DFT (PBEsol) run on tetragonal hafnium titanium oxide (Hf3TiO8) in I-42m finished: V/N = 10.8 Å^3/atom
DFT (PBE) run on chalcopyrite silver aluminum selenide finished: V/N = 25.3 Å^3/atom; vs measured: volume 23.83 Å³/atom (diffraction)
WC run on NaNbO3 in R3c finished: V/N = 11.9 Å^3/atom; vs measured: volume 11.93 Å³/atom (84 K, diffraction)
DFT (PBEsol) run on delta′-dititanium nitride finished: V/N = 12.3 Å^3/atom; vs measured: volume 12.58 Å³/atom (diffraction)
DFT (PBE) run on B8As4Bi3Sb in I-4m2 finished: V/N = 16.9 Å^3/atom
MACE-MPA-0 (machine-learned potential) run on hexagonal titanium nickel silicide (TiNiSi) in P-62m (remark: doubtful: it relaxed to a cell whose proportions differ from the given one's by over 8%) finished: V/N = 13.2 Å^3/atom; vs measured: TiNiSi (Pnma): volume 13.19 Å³/atom (diffraction)
DFT (PBEsol) run on monoclinic Sb4Se3Te3 in C2/m finished: V/N = 28.9 Å^3/atom
DFT (PBE) run on orthorhombic zirconium tin oxide (ZrSn3O8) in Fmm2 finished: V/N = 30.8 Å^3/atom
MACE-MPA-0 (machine-learned potential) run on monoclinic aluminum metaphosphate (AlP3O9) in Cc finished: V/N = 12.2 Å^3/atom; vs measured: AlP3O9 (P21/c): volume 13.98 Å³/atom (296 K, diffraction)
DFT (PBEsol) run on ZrInN2 in P4/mmm finished: V/N = 12.5 Å^3/atom
r²SCAN+D3(BJ)-ATM run on GeO2 in P1 finished: V/N = 19.4 Å^3/atom; vs measured: GeO2 (P42/mnm): volume 9.20 Å³/atom (diffraction)
DFT (PBEsol) run on monoclinic lithium indium vanadium oxide (Li4InVO6) in Cm finished: V/N = 11.6 Å^3/atom